DFT results

## HfSi (Cmmm)
PET-OMat-S (machine-learned potential) results
remark: doubtful: it relaxed to a cell whose proportions differ from the given one's by over 8%
volume: 17.8 Å³/atom
experiment: HfSi (Pnma): volume 16.97 Å³/atom (diffraction)

## Sn4ZnMgO10 (Amm2)
PET-OMat-S (machine-learned potential) results
volume: 13.6 Å³/atom

## Al4SbP3 (P-43m), +2% uniaxial deformation along [001]
MACE-MPA-0+D3(BJ) (machine-learned potential) results
volume: 22.1 Å³/atom

## Co3NiGe4 (R3)
PET-OMat-S (machine-learned potential) results
volume: 12.6 Å³/atom

## RbMn4F13 (I-4)
PBE+U results
volume: 15.8 Å³/atom

## Zn2RbBO3Cl2 (R32)
AM05 results
volume: 21.9 Å³/atom

## TaVSi4 (Amm2)
DFT (PBEsol) results
volume: 13.8 Å³/atom

## GeBr4 (P-43m), (001) in-plane biaxial strain of +4.5%
rev-vdW-DF2 results
volume: 37.7 Å³/atom
experiment: unstrained GeBr4 (P21/c): volume 34.68 Å³/atom (93 K, diffraction)

## ScAlN2 (R-3m)
DFT (PBEsol) results
volume: 9.8 Å³/atom

## Al3As2Sb (I-4m2), +0.75% uniaxial deformation along [001]
AM05 results
volume: 25.1 Å³/atom

## HfZrTi2Si8 (Cm)
PET-MAD-S 1.6 (machine-learned potential) results
volume: 15.3 Å³/atom

## TiZrPb2O6 (Amm2), -1% uniaxial deformation along [100]
DFT (LDA) results
volume: 13.0 Å³/atom

## Mo5W3 (C2)
PET-OMAD-S (machine-learned potential) results
volume: 15.5 Å³/atom

## Ti2PbCaO6 (I-42m)
MACE-MPA-0 (machine-learned potential) results
volume: 12.1 Å³/atom

## Ti3Zr2N5 (R-3m)
DFT (PBE) results
volume: 10.6 Å³/atom

## Ga4Se3S (R3m), (0001) in-plane biaxial strain of +0.8%
BLYP+D3(BJ) results
volume: 24.1 Å³/atom

## Ti2ZrHfO8 (Pm), -0.75% uniaxial deformation along [010]
DFT (PBEsol) results
volume: 18.3 Å³/atom

## Li3Ag3Sn2 (Pmm2)
DFT (r2SCAN) results
volume: 18.0 Å³/atom

## Ti2SrPbO6 (P4/mmm), at a pressure of 5 GPa
DFT (PBE) results
volume: 12.0 Å³/atom

## CsH2PO4 (P21/m), (001) in-plane biaxial strain of -1.5%
DFT (PBE) results
volume: 15.1 Å³/atom
experiment: unstrained CsH2PO4 (P21/m): volume 14.67 Å³/atom (diffraction)

## SnSc2La2Si (I4mm), (001) in-plane biaxial strain of +0.5%
MACE-MPA-0 (machine-learned potential) results
volume: 27.4 Å³/atom

## HgZn2O3 (R3)
SevenNet-0+D3(BJ) (machine-learned potential) results
volume: 13.9 Å³/atom

## TiHfN2 (Pmmn), (001) in-plane biaxial strain of -1%
DFT (PBE) results
volume: 10.6 Å³/atom

## Zn2MgO3 (P3m1), P3m1-type order, 33% pairs of dissimilar atoms
SevenNet-l3i5 (machine-learned potential) results
volume: 12.4 Å³/atom

## Ni3PtSi4 (P21), +1.5% uniaxial deformation along [001]
DFT (PBE) results
volume: 13.1 Å³/atom

## HfTiO4 (Pmn21), at 20 GPa
PET-OMat-S (machine-learned potential) results
volume: 10.7 Å³/atom

## ZrHfO4 (P-4m2), (001) in-plane biaxial strain of +1.5%
DFT (LDA) results
volume: 10.9 Å³/atom

## Bi2AlGa (R3m)
DFT (PBE) results
volume: 33.4 Å³/atom

## MgI2O6 (P3), (0001) in-plane biaxial strain of +1.6%
PBE+D3(BJ) results
volume: 14.3 Å³/atom

## Al2GaN3 (P3m1), (0001) in-plane biaxial strain of -0.5%
PET-MAD-S 1.6 (machine-learned potential) results
volume: 10.7 Å³/atom

## BiRuSc2O6 (R3), (0001) in-plane biaxial strain of +0.75%
DFT (PBE) results
volume: 12.8 Å³/atom

## Ge3Si2C (P3m1)
AM05 results
volume: 18.4 Å³/atom